{"formula": "InAl₂P₂As", "sg": "I-4m2", "case": "+3% (001) biaxial strain, out-of-plane dimension fixed", "xc": "PBEsol", "avg. NN distance r_NN [Å]": 2.473, "min. P–1NN distance [Å]": 2.438, "largest P–ligand distance in the first coordination shell [Å]": 2.576}
{"formula": "HfTaNb₂C₄", "sg": "P4/mmm", "xc": "PBEsol", "heat of formation [eV atom⁻¹]": -0.75}
{"formula": "Pb₃STe₂", "sg": "P-3m1", "xc": "PBE", "heat of formation [eV atom⁻¹]": -0.44}
{"formula": "ZnO", "sg": "F-43m", "xc": "RPBE", "theoretical band gap [eV]": 0.67, "measured": "band gap 3.27 eV (zinc blende)"}
{"formula": "dolomite CaMgC₂O₆", "case": "-3% (0001) biaxial strain, out-of-plane dimension fixed", "xc": "HSE06@PBE", "theoretical lowest direct band-gap energy E_dir [eV]": 7.717}
{"formula": "AgAl₃", "sg": "P4/mmm", "xc": "WC", "electronic DOS in a window of about ±0.2 eV centered on the Fermi energy [states/eV per atom]": 0.343}
{"formula": "NaCl-type AgCl", "case": "pressurized to 4 GPa", "xc": "PBEsol", "a-axis length [Å]": 5.340, "D_calc [g/cm^3]": 6.250, "avg. NN distance r_NN [Å]": 2.670, "min. Ag–1NN distance [Å]": 2.670, "largest Ag–ligand distance in the first coordination shell [Å]": 2.670, "ΔV/V [%]": -5.844, "measured": "AgCl (Fm-3m) at ambient pressure: a = 5.55 Å; AgCl (halite type, Fm-3m) at ambient pressure: density 5.55 g/cm³ (X-ray density)"}
{"formula": "hexagonal ReB₂", "case": "ε_[0001] = -0.5%, uniaxial", "xc": "r²SCAN", "electronic DOS in a window of about ±0.2 eV centered on the Fermi energy [states/eV per atom]": 0.194, "strain energy E_s [meV/atom]": 0.780, "axial stress under uniaxial loading (tensile positive) [GPa]": -5.380}
{"formula": "hexagonal diamond Si", "sg": "P6₃/mmc", "case": "+1% equibiaxial strain in (0001)", "xc": "r²SCAN", "a-axis length [Å]": 3.868, "cell parameter along the c axis [Å]": 6.316, "D_calc [g/cm^3]": 2.280, "avg. NN distance r_NN [Å]": 2.368, "min. Si–1NN distance [Å]": 2.368, "largest Si–ligand distance in the first coordination shell [Å]": 2.372, "measured": "unstrained Si (Fd-3m): density 2.33 g/cm³ (bulk); unstrained Si (δ, hP4, P63/mmc): a = 3.8, c = 6.28 Å (metastable, decompressed from β-Si)"}
{"formula": "ordered AlAs₀.₅Sb₀.₅", "sg": "P-4m2", "case": "+2% (001) biaxial strain, out-of-plane dimension fixed", "xc": "PBEsol", "lowest zone-centre optic mode frequency (negative when imaginary) [cm⁻¹]": 79.90}
{"formula": "ordered Na₀.₂₅Li₀.₇₅Cl", "sg": "Pm-3m", "xc": "r²SCAN", "ΔE_mix vs. Fm-3m NaCl and Fm-3m LiCl [meV/atom]": 30.42}
{"formula": "MgSnO2", "sg": "P-4m2", "xc": "SCAN", "remark": "doubtful", "electronic DOS in a window of about ±0.2 eV centered on the Fermi energy [states/eV per atom]": 0.045}
{"formula": "ordered Sc₀.₅Ga₀.₅N", "sg": "R-3m", "xc": "PBEsol", "volume per atom [Å3/atom]": 10.3}
{"formula": "AlBN2", "sg": "P-4m2", "case": "+1.5% shear strain between [001] and [100]", "xc": "GW (G0W0@PBE)", "theoretical band gap [eV]": 4.03}
{"formula": "ZrIrSi₃", "sg": "I4mm", "xc": "PBEsol", "bulk modulus B [GPa]": 161}
{"formula": "TiVCN", "sg": "P3m1", "xc": "WC", "electronic DOS in a window of about ±0.2 eV centered on the Fermi energy [states/eV per atom]": 0.778, "average Fermi velocity [10⁵ m/s]": 2.174, "DOS spin polarization near E_F [%]": 13.96, "largest single-site spin moment (m_max) [Bohr magnetons]": 0.369}
{"formula": "cubic SrCl₂", "xc": "PET-OMAD-S (machine-learned potential)", "volume per atom [Å3/atom]": 27.5, "measured": "volume 28.23 Å³/atom (diffraction)"}
{"formula": "ordered AlP₀.₅Sb₀.₅", "sg": "R-3m", "xc": "r²SCAN", "volume per atom [Å3/atom]": 19.6}
{"formula": "α-Ti", "sg": "P6₃/mmc", "case": "-2.4% equibiaxial strain in (0001)", "xc": "LDA", "basal-plane ρλ [10⁻¹⁶ Ω m²]": 13.26, "ρλ along the c-axis [10⁻¹⁶ Ω m²]": 8.842}
{"formula": "BaCu₂S₂", "sg": "I4/mmm", "case": "+1% equibiaxial strain in (001)", "xc": "PBEsol", "lattice strain Δd/d_0 of the (001) planes [%]": -0.841}
{"formula": "rock salt TiC", "sg": "Fm-3m", "case": "+1.6% equibiaxial strain in (110)", "xc": "PBEsol", "electronic DOS in a window of about ±0.2 eV centered on the Fermi energy [states/eV per atom]": 0.152, "average Fermi velocity [10⁵ m/s]": 5.509, "free-carrier plasma energy averaged over all directions [eV]": 3.581, "ρ_0λ averaged over transport directions [10⁻¹⁶ Ω m²]": 23.77, "strain energy E_s [meV/atom]": 8.673, "direction-averaged in-plane stress σ_ip (positive for tension) [GPa]": 8.624}
{"formula": "B3 AlP", "case": "+1.5% equibiaxial strain in (001)", "xc": "TPSS", "remark": "doubtful: the result may have an error that comes from the set-up or the analysis", "m_e* [m₀]": 0.34}
{"formula": "BeTe", "sg": "F-43m", "xc": "PBE+D4", "volume per atom [Å3/atom]": 21.9}
{"formula": "RbLaO2", "sg": "R-3m", "case": "at 2.5 GPa", "xc": "AM05", "theoretical lowest direct band-gap energy E_dir [eV]": 3.386}